First-principles data

orthorhombic As2Ga5P3 in Imm2 (lattice parameters set to In5P3As2 values) was studied in r²SCAN, where its calculated band gap equals 0.00 eV. In the lab, unstrained GaAs0.4P0.6 (alloy, F-43m) shows a band gap of 2.1 eV (300 K).

tetragonal AgCa10Cu in I4/mmm was studied in HSE, where its calculated band gap equals 0.00 eV.

Within DD-RSH-CAM, rhombohedral F7Na3Ti in R3m is found to have a calculated band gap of 11.24 eV.

Within LDA, rhombohedral CNNbTi in R3m is found to have a calculated band gap of 0.00 eV.